EuPdAs (P6<sub>3</sub>/mmc, hexagonal) / r²SCAN+U / valence energy difference E(3+) − E(2+) 0.48 eV per ion / volume contraction on going from the divalent to the trivalent state 9.6 %
KTl<sub>2</sub>LuF<sub>6</sub> (Fm-3m, cubic) / HSE06 / computed direct band gap 5.98 eV / density 6.03 g/cm3 / energy relative to the most stable decomposition products 38 meV per atom
EuAl<sub>3</sub> (Pm-3m, cubic) / r2SCAN / net magnetization 0.00 μ_B/atom
strontianite (SrCO<sub>3</sub>) / HSE06 / mean atomic volume 13.1 Å³/atom [lab value: volume = 12.84 Å³/atom (diffraction)]